Calculated properties

Formula & Space group & observed & Theory & Result \\
\hline
TaHf$_{9}$TlO$_{21}$ & P$\bar{1}$, triclinic & - & r2SCAN & elongation of the equilibrium shape 1.08; flatness of the equilibrium shape 6.04; share of the equilibrium shape on its main form of face 76 %; mean surface energy of the equilibrium shape 0.47 J/m²; formation energy of a 5 nm particle -3.472 eV per atom; sphericity of the equilibrium shape 0.55 \\
SnAl$_{7}$Ga$_{2}$Mn$_{8}$ & Cmcm, orthorhombic & - & r2SCAN & formation energy -0.24 eV per atom \\
RhZn$_{2}$TlSe$_{4}$ & R$\bar{3}$m, rhombohedral & - & r2SCAN & density 6.82 g/cm³; energy above competing phases 29 meV/atom; cohesive energy 3.22 eV/atom \\
Zr$_{4}$Hf$_{8}$CsN$_{16}$ & R$\bar{3}$m, rhombohedral & - & PBEsol & bulk modulus 72 GPa \\
CrCuO$_{4}$ & Cmcm, orthorhombic & - & r2SCAN+U+rVV10 & shear modulus 33 GPa; Young's modulus 87 GPa \\
Ac4GeSe3 & I4/mmm & - & r2SCAN & magnetic moment 0.00 μB per atom \\
SnPdTh & Pnma, orthorhombic & - & LDA & computed band gap 0.00 eV \\
Be$_{3}$Li$_{10}$O$_{8}$ & P2/c, monoclinic & - & r2SCAN & magnetic moment 0.00 μB per atom \\
Al$_{2}$Mg$_{2}$Ge$_{2}$O$_{9}$ & P$\bar{3}$c1, trigonal & - & r2SCAN & bulk modulus 200 GPa \\
c-BN & - & density 3.49 g/cm³ (cubic (c-BN)); BN (hexagonal (layered), P63/mmc): smallest direct gap 6.42 eV (film, 300 K, photocurrent excitation spectroscopy) & r2SCANh & computed least direct gap 10.50 eV; density 3.53 g/cm³; energy above competing phases 51 meV/atom \\
Ge6Si11 & R-3m & - & HSE06 & magnetic moment 0.00 μB per atom \\
ScLuGdH$_{3}$O$_{3}$ & Imm2, orthorhombic & - & r2SCAN & largest atomic moment 6.82 μB; magnetisation 0.00 T; lead of parallel spins over the best other order -2.9 meV per magnetic atom \\